Q: What does r2SCAN+U give for 4H-BaCrO3?
A: The largest site-resolved magnetic moment is 1.85 μ_B, the saturation magnetization is 0.36 T, the magnitude of the spin polarisation of the Fermi-level density of states is 100 % and the ferromagnetic stabilization energy relative to the lowest competing magnetic order is 10 meV per magnetic atom.

Task: estimate the DFT-r2SCAN result for BaEuCd2 (#225).
Answer: largest site-resolved magnetic moment 7.02 μ_B, saturation magnetization 0.00 T, magnitude of the spin polarisation of the Fermi-level density of states 0.0 % and ferromagnetic stabilization energy relative to the lowest competing magnetic order -31.4 meV per magnetic atom

Task: estimate the r2SCAN+U+rVV10 result for monoclinic CrCl3 (remark: the magnetic order is undecided).
Answer: largest site-resolved magnetic moment 2.74 μ_B, saturation magnetization 0.39 T and ferromagnetic stabilization energy relative to the lowest competing magnetic order 0.0 meV per magnetic atom
Experiment gives CrCl3 (phase not stated) a saturation magnetisation of 0.388 T. Experiment gives CrCl3 (vacancy-ordered CdCl2 type) an ordered moment of 3 μB (for Cr).

Task: estimate the r2SCAN+U+rVV10 result for AgPdMoCl6 (C2/m).
Answer: largest site-resolved magnetic moment 2.15 μ_B, saturation magnetization 0.00 T and ferromagnetic stabilization energy relative to the lowest competing magnetic order -70 meV per magnetic atom

Task: estimate the DFT-PBE result for double perovskite Ca2FeReO6.
Answer: largest site-resolved magnetic moment 3.43 μ_B, saturation magnetization 0.30 T, magnitude of the spin polarisation of the Fermi-level density of states 100 % and ferromagnetic stabilization energy relative to the lowest competing magnetic order 34 meV per magnetic atom
In the lab, it shows an ordered moment of 4.2 μB (monoclinic double perovskite, low-temperature phase 2, for Fe, 2 K, neutron powder diffraction) and a saturation moment per atom of 0.24 μB (double perovskite).

Task: estimate the DFT-PBEsol result for Ba4CaIn2Sb (#140).
Answer: largest site-resolved magnetic moment 0.03 μ_B, saturation magnetization 0.02 T and magnitude of the spin polarisation of the Fermi-level density of states 2 %

Task: estimate the r2SCAN+rVV10 result for KCu3O4 (#123).
Answer: largest site-resolved magnetic moment 0.53 μ_B, saturation magnetization 0.00 T and ferromagnetic stabilization energy relative to the lowest competing magnetic order -99 meV per magnetic atom

Task: estimate the DFT-r2SCAN result for MnAs (P4/nmm).
Answer: largest site-resolved magnetic moment 3.63 μ_B, saturation magnetization 0.00 T, magnitude of the spin polarisation of the Fermi-level density of states 0.0 % and ferromagnetic stabilization energy relative to the lowest competing magnetic order -99 meV per magnetic atom
Measurements on MnAs (P63/mmc) find an ordered moment of 3.3 μB (for Mn, at 4 K, by neutron diffraction) and a saturation magnetisation of 1.09 T (0 K).

Q: What does DFT-HSE06 give for Na2MnTe2 (#72)?
A: The largest site-resolved magnetic moment is 4.41 μ_B, the saturation magnetization is 0.00 T and the ferromagnetic stabilization energy relative to the lowest competing magnetic order is -126 meV per magnetic atom.

Task: estimate the DFT-r2SCAN result for GdMg6Rh3 (P6/mmm).
Answer: largest site-resolved magnetic moment 7.46 μ_B, saturation magnetization 0.00 T, magnitude of the spin polarisation of the Fermi-level density of states 0.0 % and ferromagnetic stabilization energy relative to the lowest competing magnetic order -6 meV per magnetic atom

Task: estimate the r2SCAN+U+rVV10 result for dittmarite-type KNiPO4·H2O.
Answer: largest site-resolved magnetic moment 1.71 μ_B, saturation magnetization 0.00 T and ferromagnetic stabilization energy relative to the lowest competing magnetic order -3 meV per magnetic atom

Q: What does DFT-PBE give for Pu3Hf6C5 (#166)?
A: The largest site-resolved magnetic moment is 4.87 μ_B, the saturation magnetization is 0.00 T, the magnitude of the spin polarisation of the Fermi-level density of states is 0.0 % and the ferromagnetic stabilization energy relative to the lowest competing magnetic order is -178 meV per magnetic atom.

Task: estimate the DFT-PBE result for LiCrAs (#129).
Answer: largest site-resolved magnetic moment 1.84 μ_B, saturation magnetization 0.00 T, magnitude of the spin polarisation of the Fermi-level density of states 0.0 % and ferromagnetic stabilization energy relative to the lowest competing magnetic order -76 meV per magnetic atom

Q: What does r2SCAN+rVV10 give for zincblende CoO (#216)?
A: The largest site-resolved magnetic moment is 2.27 μ_B, the saturation magnetization is 0.00 T and the ferromagnetic stabilization energy relative to the lowest competing magnetic order is -148 meV per magnetic atom.
In the lab, CoO (NaCl type, Fm-3m) shows an ordered moment of 3.8 μB (for Co, extrapolated to 0 K).

Task: estimate the DFT-r2SCAN result for LiMn2Se2S (#9).
Answer: largest site-resolved magnetic moment 3.99 μ_B, saturation magnetization 0.76 T, magnitude of the spin polarisation of the Fermi-level density of states 100 % and ferromagnetic stabilization energy relative to the lowest competing magnetic order 6 meV per magnetic atom

Task: estimate the DFT-r2SCAN result for ZrTiGa (#139).
Answer: largest site-resolved magnetic moment 0.78 μ_B, saturation magnetization 0.23 T, magnitude of the spin polarisation of the Fermi-level density of states 6 % and ferromagnetic stabilization energy relative to the lowest competing magnetic order 21 meV per magnetic atom

Task: estimate the r2SCAN+U result for SrCoGe2O6 (#15).
Answer: largest site-resolved magnetic moment 2.64 μ_B, saturation magnetization 0.00 T and ferromagnetic stabilization energy relative to the lowest competing magnetic order -2 meV per magnetic atom

Q: What does DFT-r2SCAN give for BaRu2O5Cl2 (#5)?
A: The largest site-resolved magnetic moment is 1.09 μ_B, the saturation magnetization is 0.00 T and the ferromagnetic stabilization energy relative to the lowest competing magnetic order is -195 meV per magnetic atom.

Task: estimate the r2SCAN+U result for V2OF3 (#4).
Answer: largest site-resolved magnetic moment 2.00 μ_B, saturation magnetization 0.83 T and ferromagnetic stabilization energy relative to the lowest competing magnetic order 3.1 meV per magnetic atom

Q: What does DFT-PBE give for L21 Co2CrGa?
A: The largest site-resolved magnetic moment is 1.51 μ_B, the saturation magnetization is 0.75 T, the magnitude of the spin polarisation of the Fermi-level density of states is 92 % and the ferromagnetic stabilization energy relative to the lowest competing magnetic order is 64 meV per magnetic atom.
Measurements on it find a saturation moment per atom of 0.7525 μB.

Q: What does DFT-PBEsol give for V5Sn3Sb (#193) (remark: the magnetic order is undecided)?
A: The largest site-resolved magnetic moment is 1.00 μ_B, the saturation magnetization is 0.20 T, the magnitude of the spin polarisation of the Fermi-level density of states is 12 % and the ferromagnetic stabilization energy relative to the lowest competing magnetic order is 0.0 meV per magnetic atom.

Q: What does DFT-PBE give for CsCl-type FeRh?
A: The largest site-resolved magnetic moment is 3.14 μ_B, the saturation magnetization is 0.00 T, the magnitude of the spin polarisation of the Fermi-level density of states is 0.0 % and the ferromagnetic stabilization energy relative to the lowest competing magnetic order is -65 meV per magnetic atom.
When it is measured, the ordered moment is 3.3 μB (for Fe, in the antiferromagnetic phase, by neutron diffraction) and the saturation moment per atom is 1.85 μB (CsCl-type, polycrystal, 52.0 at.% Rh; high-temperature ferromagnetic phase, extrapolated to 0 K, magnetization).

Task: estimate the r2SCAN+U+rVV10 result for VOCl2 (#44).
Answer: largest site-resolved magnetic moment 0.72 μ_B, saturation magnetization 0.00 T and ferromagnetic stabilization energy relative to the lowest competing magnetic order -2 meV per magnetic atom

Q: What does r2SCAN+U+rVV10 give for Ca2MnO4 (#139)?
A: The largest site-resolved magnetic moment is 2.46 μ_B, the saturation magnetization is 0.00 T and the ferromagnetic stabilization energy relative to the lowest competing magnetic order is -73 meV per magnetic atom.
In the lab, it shows an ordered moment of 2 μB (tetragonal, for Mn, 4.2 K).

Q: What does r2SCAN+rVV10 give for Y2MnS4 (#36)?
A: The largest site-resolved magnetic moment is 4.32 μ_B, the saturation magnetization is 0.00 T and the ferromagnetic stabilization energy relative to the lowest competing magnetic order is -13 meV per magnetic atom.

Q: What does DFT-PBE give for CoH (#194)?
A: The largest site-resolved magnetic moment is 1.26 μ_B, the saturation magnetization is 1.18 T, the magnitude of the spin polarisation of the Fermi-level density of states is 71 % and the ferromagnetic stabilization energy relative to the lowest competing magnetic order is 48 meV per magnetic atom.
Experimentally, CoH (Fm-3m) has an ordered moment of 1.3 μB (powder, for Co).

Task: estimate the DFT-PBE result for Co3Ni (#221).
Answer: largest site-resolved magnetic moment 1.75 μ_B, saturation magnetization 1.52 T, magnitude of the spin polarisation of the Fermi-level density of states 75 % and ferromagnetic stabilization energy relative to the lowest competing magnetic order 130.2 meV per magnetic atom

Task: estimate the r2SCAN+U result for Li7Co4O11 (#1) (remark: the magnetic order is undecided).
Answer: largest site-resolved magnetic moment 1.01 μ_B, saturation magnetization 0.07 T and ferromagnetic stabilization energy relative to the lowest competing magnetic order -6 meV per magnetic atom

Q: What does DFT-r2SCAN give for VCo2Ga5 (#84)?
A: The largest site-resolved magnetic moment is 2.09 μ_B, the saturation magnetization is 0.00 T, the magnitude of the spin polarisation of the Fermi-level density of states is 0.0 % and the ferromagnetic stabilization energy relative to the lowest competing magnetic order is -48.5 meV per magnetic atom.

Task: estimate the DFT-r2SCAN result for Fe3Ir3Ga2 (#129).
Answer: largest site-resolved magnetic moment 3.41 μ_B, saturation magnetization 1.09 T, magnitude of the spin polarisation of the Fermi-level density of states 10 % and ferromagnetic stabilization energy relative to the lowest competing magnetic order 31 meV per magnetic atom

Q: What does r2SCAN+rVV10 give for NiCoV2O6 (#1)?
A: The largest site-resolved magnetic moment is 2.46 μ_B, the saturation magnetization is 0.36 T and the ferromagnetic stabilization energy relative to the lowest competing magnetic order is 23.6 meV per magnetic atom.

Q: What does DFT-r2SCAN give for Sc2MnAl3 (R-3m) (remark: the magnetic order is undecided)?
A: The largest site-resolved magnetic moment is 3.41 μ_B, the saturation magnetization is 0.00 T, the magnitude of the spin polarisation of the Fermi-level density of states is 0.0 % and the ferromagnetic stabilization energy relative to the lowest competing magnetic order is -3 meV per magnetic atom.